{"formula": "KScZr2O6", "sg": "Amm2, orthorhombic", "xc": "SevenNet-0+D3(BJ) (machine-learned potential)", "remark": "without LO-TO splitting", "top optical phonon [cm-1]": 788}
{"formula": "CrPS4 (chromium thiophosphate)", "sg": "C2/m, monoclinic", "case": "-1.5% biaxial strain parallel to (001)", "xc": "RPBE", "largest spin moment on one atom [μB]": 2.641, "expt.": "unstrained CrPS4 (C2/m): ordered moment 2.8 μB (for Cr, 3 K, neutron powder diffraction)"}
{"formula": "BiPTa2O4Te4", "sg": "Cm, monoclinic", "xc": "PW91", "remark": "doubtful: the gap is so narrow that the bands may be inverted", "mean electron mass [m_e]": 0.27}
{"formula": "La2PbSnS6", "sg": "P2_1/c, monoclinic", "xc": "PET-OMat-S (machine-learned potential)", "lowest optical phonon at the zone centre (negative if imaginary) [cm⁻¹]": -41.25}
{"formula": "Si2GeSb4", "sg": "P2_1/m, monoclinic", "xc": "PBE", "volume [Å³/atom]": 33}
{"formula": "PbO (lead monoxide)", "case": "2D sheet, lattice fixed to that of SnO", "xc": "HSE03", "theoretical band gap [eV]": 3.8}
{"formula": "Mg4As2O9", "sg": "P-3", "case": "P-3 order with 25% unlike pairs", "xc": "MACE-MPA-0 (machine-learned potential)", "volume [Å³/atom]": 12}
{"formula": "LaMn2O4", "sg": "C2/c, monoclinic", "xc": "PBE+U", "net moment [μB/atom]": 0.0}
{"formula": "MoP", "sg": "P-6m2", "case": "-3% biaxial strain in the (0001) plane, other dimensions held", "xc": "revPBE", "density of states within about 0.2 eV of the Fermi level [states/eV per atom]": 0.355, "mean Fermi velocity [10⁵ m/s]": 6.669, "energy relative to the unstrained cell [meV/atom]": 39.02, "mean in-plane stress, positive in tension [GPa]": -15.25}
{"formula": "Ge2BiSbS5", "sg": "R3m, rhombohedral", "xc": "LDA", "energy of formation [eV/atom]": -0.3}
{"formula": "cubic perovskite lead metastannate", "sg": "Pm-3m, cubic", "xc": "r2SCAN+rVV10", "volume [Å³/atom]": 13, "expt.": "PbSnO3 (Fd-3m): volume 15.39 Å³/atom (diffraction)"}
{"formula": "Sc4N3F3", "sg": "C2, monoclinic", "case": "[100] axis strained by +2%, remaining dimensions unchanged", "xc": "PBE", "hole mass (harmonic mean over directions) [m_e]": 2.419}
{"formula": "ordered Ta0.5Nb0.5N", "sg": "Imm2, orthorhombic", "xc": "rVV10", "mean electron mass [m_e]": 0.50}
{"formula": "ordered Mg0.5Zn0.5O", "sg": "R-3m, rhombohedral", "case": "-1% biaxial strain parallel to (0001)", "xc": "PBE", "remark": "without LO-TO splitting", "top optical phonon [cm-1]": 531}
{"formula": "ordered Ge0.4Si0.6", "sg": "Imm2, orthorhombic", "xc": "GFN1-xTB (tight binding)", "volume [Å³/atom]": 23}
{"formula": "Ruddlesden-Popper strontium orthostannate", "sg": "I4/mmm, tetragonal", "xc": "PBE", "theoretical band gap [eV]": 2.6, "expt.": "Sr2SnO4 (Cmce): optical gap 4.6 eV (roughly, at an unstated temperature, by optical absorption)"}